[rev-vdW-DF2] LiInO2 (space group P4/mmm, no. 123): computed band gap = 0.00 eV; vs expt.: LiInO2 (I41/amd): optical gap = 4.0 eV (from a Tauc plot, at an unstated temperature, by diffuse reflectance, on a powder)
[r2SCAN+rVV10] GeSe, sheet: mean electron mass = 0.18 m_e